DFT results

Calculations on La2MgNiO5 [Pnma] with r2SCAN+U yield a heat of formation of -3.0 eV per atom. With r2SCAN+U+rVV10, we obtain for monoclinic MnNH·NH3 [P21/c] a bulk modulus K of 21 GPa. With r2SCAN meta-GGA, we obtain for the (20-21) surface of Ba2Sr3Si7 [P-62m] a surface energy σ of 0.7 J m⁻². Calculations on orthorhombic CsFeMoO5(001) surface [Pnma] with r2SCAN meta-GGA yield a surface energy σ of 0.2 J m⁻². With diffusion Monte Carlo on cohesion (with LDA's fixed nodes, against r2SCAN), we obtain for tetragonal Rb2BaI4 [I-42d] a change in cohesive energy on going from DFT to diffusion QMC of 0.12 eV per atom. Calculations on monoclinic Lu2MnO4 [P21/c] with r2SCAN+U yield a volume per atom of 13 Å^3/atom. With r2SCAN meta-GGA, we obtain for orthorhombic CaMnO2 [Amm2] a volume per atom of 12 Å^3/atom. With LAK, we obtain for chalcopyrite zinc silicon phosphide a bulk modulus K of 92 GPa. As measured, it has a bulk modulus of 97.5 GPa (powder). With r2SCAN meta-GGA, we obtain for tetragonal Mn3IrBe [P4mm] a theoretical bandgap of 0.0 eV. Calculations on U2Co2Al [P4/mbm] (element: H) with r2SCAN meta-GGA yield an average binding energy per H atom in the voids of 0.21 eV, a volume expansion upon H insertion of 13.1 %, a moles of H atoms taken up per mole of host formula units of 2, an energy above the convex hull of competing phases when fully loaded with hydrogen of 207 meV atom⁻¹ and an average volume change per H atom added of 5.6 Å³. Calculations on triclinic CuIrO3 [P-1] with r2SCAN meta-GGA yield a heat of formation of -0.8 eV per atom. With r2SCAN+rVV10, we obtain for monoclinic IrO(NO3)2 [P21/m] a volume per atom of 13 Å^3/atom. Calculations on trigonal VCr3MnSn [P3m1] with r2SCAN meta-GGA yield a net spin moment of 0.3 μ_B/atom. Calculations on monoclinic HgCd2BeTe4 [Pc] with r2SCAN+rVV10 yield a crystal density of 6.32 g/cc, an E_compound − E_competing phases of 16 meV atom⁻¹ and a cohesive energy of the solid of 2.56 eV per atom. Calculations on monazite-type calcium selenate [P21/c] with HSE06 hybrid DFT yield a theoretical smallest direct gap of 4.48 eV and a theoretical band gap in the presence of spin-orbit coupling of 4.48 eV. With r2SCAN+rVV10, we obtain for monoclinic Ta2NiO4Se2 [C2/c] (remark: the magnetic order is undecided) a max. atomic moment of 1.30 Bohr magnetons and a magnetization of 0.00 T. Calculations on monoclinic FeVSiO5 [C2/c] with r2SCAN+U yield an energy gain of the most stable altermagnetic configuration over the lowest non-altermagnetic one of 0.0 meV per magnetic atom. With r2SCAN+rVV10, we obtain for In2Sn2S5 [Pmmn] a crystal density of 4.76 g/cc, an E_compound − E_competing phases of 70 meV atom⁻¹ and a cohesive energy of the solid of 3.66 eV per atom. With r2SCAN+rVV10, we obtain for monoclinic YSn2TaN4 [C2/m] a theoretical bandgap of 1.1 eV. Calculations on tetragonal Sr3Lu2Fe2Nb2As2N6S [I4/mmm] with r2SCAN meta-GGA yield a volume per atom of 17 Å^3/atom. Calculations on CdSnAs [R-3m] (pair: Cd Sn) with PET-MAD, in a cluster expansion on structures that the potential relaxed and DFT didn't (remark: or higher) yield a disordering temperature from a cluster expansion fitted to a machine-learning potential of 4000 K and a temperature of complete disorder from a cluster expansion fitted to a machine-learned potential of 4000 K. Calculations on cubic Ta4Co8CuAl3 [Pm-3m] with r2SCAN meta-GGA yield a crystal density of 10.78 g/cc, an E_compound − E_competing phases of 27 meV atom⁻¹, a cohesive energy of the solid of 5.64 eV per atom and a density of states at the Fermi level of 0.26 per eV per atom. With r2SCAN+U, we obtain for monoclinic Cu3O2(BO3) [P21/c] an elastic shear modulus of 46 GPa and an elastic modulus of 115 GPa. With r2SCAN+rVV10, we obtain for cubic AsTe3(310) surface [Ia-3d] a surface energy σ of 0.3 J m⁻². Calculations on rhombohedral HfTe [R-3m] with rev-vdW-DF2 yield a net spin moment of 0.0 μ_B/atom. With r2SCAN meta-GGA, we obtain for orthorhombic GeTaO4 [Cmcm] a net spin moment of 0.0 μ_B/atom. Calculations on monoclinic B2O2S [P21/c] with r2SCAN+rVV10 yield a net spin moment of 0.0 μ_B/atom. Calculations on tetragonal W2MnB2(100) surface [P4/mbm] with r2SCAN meta-GGA yield a workfunction of 4.3 eV. Calculations on Cr2IrSe5 [Pnma] with r2SCAN+rVV10 yield a volume per atom of 20 Å^3/atom. With r2SCAN meta-GGA, we obtain for monoclinic BaMgWO5 [P21/c] a theoretical bandgap of 3.7 eV. Calculations on monoclinic Ca2FeSbO6 [P21/c] with r2SCAN+U yield a volume per atom of 12 Å^3/atom. With r2SCAN meta-GGA, we obtain for orthorhombic BaSrZrO4 [Cmme] a volume per atom of 16 Å^3/atom.